DFT results

dolomite CaMgC2O6, under uniaxial strain of -0.8% in the [11-20] direction; GW (G₀W₀@r²SCAN); calculated band gap E_g: 8.68 eV
Sr4CuO5 (space group I4/m, #87); PBEsol; total magnetic moment per atom: 0.10 μ_B/atom
K2Ti4O9 (space group C2/m); r2SCAN; calculated band gap E_g: 3.57 eV [observed: band gap = 3.54 eV (optical absorption edge)]
ScPS2 (space group C2/c, #15); OFR2; density of electronic states g(E) within roughly 0.2 eV on either side of the Fermi level: 0.413 states/eV per atom
ordered Zn0.5Hg0.5S (space group P2_1/m, #11), fixed CdHgS2 cell; HLE16; conduction-band effective mass: 0.33 m0
YCoFeGe2 (space group I-4m2, #119); PBEsol; density of electronic states g(E) within roughly 0.2 eV on either side of the Fermi level: 0.558 states/eV per atom
K3SbO4 (space group P-43n), -4.5% biaxial strain in the (001) plane; PET-OMat-S (machine-learned potential); average volume per atom: 20.1 Å³/atom
VWSiC3 (space group P3m1); r2SCAN; density of electronic states g(E) within roughly 0.2 eV on either side of the Fermi level: 0.409 states/eV per atom
MgTaOs2 (space group P4/mmm, #123); SevenNet-0 (machine-learned potential) (remark: doubtful: it relaxed to a cell whose proportions differ from the given one's by over 8%; without LO-TO splitting); highest Γ-point phonon frequency: 260 1/cm
MnFe (space group Cmmm, #65), biaxially strained by +1.2% in the (010) plane; PBEsol (remark: doubtful); total magnetic moment per atom: 0.01 μ_B/atom
Cu2HgPbS2Se2 (space group Fmm2, #42), fixed Cu2HgGeS2Se2 cell; r2SCAN; avg. NN distance r_NN: 2.327 angstrom; average nearest-neighbor distance at the 4-coordinate Pb site: 2.575 angstrom
Zr3VS3Se5 (space group P3m1); rev-vdW-DF2; total magnetic moment per atom: 0.09 μ_B/atom
Mn4N (space group Pm-3m), -1.5% biaxial strain in the (110) plane; SevenNet-l3i5 (machine-learned potential); average volume per atom: 10.3 Å³/atom [observed: unstrained Mn4N (Pm-3m): volume = 11.57 Å³/atom (diffraction)]
MgIrLi2 (space group P4/mmm, #123); optB86b-vdW; relative energy vs. the I4/mmm polymorph: 26.04 meV/atom
Cr2Cu2SbS6 (space group C2/m, #12), all spins aligned parallel; r2SCAN; average volume per atom: 21.4 Å³/atom
Sr2ZnPBi (space group Cmc21); r2SCAN; cell length a: 4.439 angstrom; lattice constant b: 16.46 angstrom; lattice parameter c: 7.997 angstrom; volumetric mass density: 5.462 g/cc; avg. NN distance r_NN: 2.806 angstrom; shortest center-to-vertex distance in the Bi coordination polyhedron: 2.970 angstrom
Sr2Fe4GeP3 (space group Amm2, #38); HSE06; density of electronic states g(E) within roughly 0.2 eV on either side of the Fermi level: 0.311 states/eV per atom
La2CoNiCu2Si4 (space group P4mm, #99), biaxially strained by +1.5% in the (110) plane; r2SCAN; reflectance at 589 nm: 46.70 %; real refractive index (589 nm): 2.417; k at 589 nm: 2.542; real refractive index (193 nm): 1.790; k at 193 nm: 2.142
CoCuAl6 (space group P-6m2, #187); PBEsol (remark: doubtful); density of electronic states g(E) within roughly 0.2 eV on either side of the Fermi level: 0.377 states/eV per atom
Ag8Zr (space group I4/mmm); GFN1-xTB (tight binding) (remark: without LO-TO splitting); highest Γ-point phonon frequency: 147 1/cm
Cu3Ag2Sn (space group Amm2, #38), +3.6% [100] uniaxial strain, lateral dimensions fixed; PBEsol; density of electronic states g(E) within roughly 0.2 eV on either side of the Fermi level: 0.304 states/eV per atom; strain energy E_s: 8.642 meV/atom; uniaxial tensile stress (negative in compression): 5.006 GPa
La2Cu2ZnCd (space group P-3m1, #164); PBEsol; lowest zone-center optical phonon frequency (negative if imaginary): 42.19 1/cm
Al2Te2S3 (space group C2/m, #12); r²SCAN+D3(BJ) (remark: doubtful); directionally averaged hole effective mass (harmonic mean): 0.243 m0
CTe2 (space group Pbcn, #60), biaxially strained by -1.6% in the (001) plane; GW (G₀W₀@r²SCAN); calculated band gap E_g: 2.14 eV